First-principles data

1. Ca₂MoO₅ (C2, #5): HSE06 hybrid DFT calculated energy band gap 4.5 eV
2. NbMo₅ (C2/m, #12), (010)-oriented surface, 6.7 Å film: r2SCAN meta-GGA calculated energy band gap 0.0 eV
3. SrBiO₂Cl (P2₁/m, #11): TM calculated energy band gap 3.7 eV [experiment: SrBiO2Cl (Cmcm): band gap = 3.5 eV (powder)]
4. Mg2Pd5Al (Pbam), (100) surface, 5.4 Å film: HISS calculated energy band gap 0.0 eV